Q: What does SOGGA give for ZnIrCa2C (space group #123)?
A: The lowest ω_opt(Γ) (< 0 if imaginary) is -30.04 1/cm.

Q: What does DFT-PBEsol give for CuMoNbZr (space group #216)?
A: The Debye temperature Θ_D from the average sound velocity is 313.7 K.

Task: estimate the rev-vdW-DF2 result for trigonal Se (space group P3121).
Answer: volume per atom 25.2 Å^3/atom
Experiment gives it a volume of 27.26 Å³/atom (diffraction).

Q: What does DFT-PBEsol give for TiS2 (space group #136)?
A: The lowest ω_opt(Γ) (< 0 if imaginary) is 54.32 1/cm.

Task: estimate the HLE17 result for Sr6GeO8 (space group #225).
Answer: calculated minimum vertical band gap 3.123 eV

Task: estimate the DFT-r2SCAN result for C40 VSi2 (space group P6222).
Answer: crystallographic density D_x 4.746 g cm⁻³, average nearest-neighbour interatomic distance 2.472 Å, unit-cell parameter a 4.532 Å, c-axis length 6.321 Å and shortest V nearest-neighbor distance 2.489 Å
Experiment gives it a density of 4.63 g/cm³ (C40) and a = 4.571 Å (hexagonal).

Q: What does HISS give for V2K2Br5Cl (space group #38) (at the lattice parameters of Rb2V2Br5Cl)?
A: The calculated energy band gap is 4.38 eV.

Q: What does DFT-r2SCAN give for Sn2Pb2SSe2Te (space group Pmm2) (remark: without LO-TO splitting)?
A: The highest phonon wavenumber at q = 0 (without LO–TO splitting) is 201 1/cm.

Q: What does DFT-PBEsol give for Hf4MoPd (space group P4/mmm) (on the lattice of Ti4MoPd)?
A: The phonon-limited in-plane resistivity ρ_ab at 300 K is 21.67 μΩ-cm, the c-axis resistivity due to electron-phonon scattering at 300 K is 29.22 μΩ-cm, the λ is 0.696 and the electronic MFP λ_e (T = 300 K) is 3.833 nm.

Task: estimate the BEEF-vdW result for Co3Ag2Ni (space group C2/m).
Answer: calculated energy band gap 0.00 eV

Q: What does PET-OMat-S (machine-learned potential) give for ZnNiRuHf (space group #47)?
A: The ΔH_f is -0.44 eV/atom.

Q: What does r2SCAN+rVV10 give for SnSe (space group #156) ((0001)-plane biaxial strain: -2.4%) (remark: without LO-TO splitting)?
A: The highest phonon wavenumber at q = 0 (without LO–TO splitting) is 217 1/cm.